Crystal	Space group	System	Functional	Result	experiment
Sb16Te3	No. 166	-	PBE+D3(BJ)	a-axis length 4.318 Å; lattice parameter c 106.6 Å; crystal density 6.748 g/cm^3; mean nearest-neighbour (NN) spacing 2.961 Å; minimum first-shell distance around Te 3.018 Å; maximum first-shell bond length around tellurium 3.150 Å	a = 4.282, c = 108.702 Å (powder, 90 K, diffraction)
Li4TaBiV2O12	No. 146	+0.8% equibiaxial strain in (0001)	GGA-PBEsol	a-axis length 5.125 Å; lattice parameter c 27.01 Å; crystal density 5.768 g/cm^3; mean nearest-neighbour (NN) spacing 1.872 Å; minimum first-shell distance around Ta 1.875 Å; maximum first-shell bond length around tantalum 1.875 Å	-